Computed values

[DFT (r2SCAN)] Rh6HfSiP3 (P-6, No. 174): interband imaginary permittivity ε″ at 3 eV = 16, interband imaginary permittivity ε″ at 5 eV = 10
[DFT (r2SCAN)] Sr2Ta2O7 (C2/m): hull distance = 109 meV/atom, crystal binding energy relative to isolated atoms = 6.80 eV atom⁻¹, ρ = 5.50 g cm⁻³, formation enthalpy with spin-orbit coupling = -3.219 eV atom⁻¹
[DFT (r2SCAN)] Sn3AgY3 (C2/m, No. 12): DOS at the Fermi level (SOC included) = 0.49 per eV per atom
[hybrid DFT (HSE06)] VTiN (P2_1/c, No. 14): calculated electronic band gap = 0.0 eV
[r2SCAN+rVV10] Bi2Mg2Ba (P-3m1, No. 164): K_0 = 37 GPa
[DFT (r2SCAN)] Yb2Te4SO14 (P-1, No. 2): mean atomic volume = 14 A^3/atom [experiment: volume = 13.84 Å³/atom (100 K, diffraction)]
[r2SCAN+U+rVV10] TiOF (Pmmn, No. 59): energy offset ΔE to the next same-spin valence band = 0.00 eV
[DFT (r2SCAN)] La2Cu3InAl4 (P-4m2): volume-normalized absorption cross section of a small nanosphere in water (400–700 nm) = 15 μm²/μm³, volume-normalized absorption cross section of a small nanosphere in water (700–1350 nm) = 7.0 μm²/μm³